Mg5Hg2S4Se3 (#160), (11-20) plane strained biaxially by +1.5%; DFT-HSE06; unit cell dimension c 71.88 Å; ρ 4.131 g/cm³; nearest-neighbor distance averaged over all atoms 2.526 Å; minimum first-shell distance around S 2.464 Å; d_max from S to its first coordination shell 2.584 Å; out-of-plane strain ε⊥ for the (11-20) orientation -1.459 %
Cu2GeS3 (Cm); DFT-r2SCAN; formation enthalpy -0.34 eV/atom [measured: Cu2GeS3 (Cc): formation enthalpy -214 kJ/mol, or -0.369 eV per atom (by electromotive force measurements)]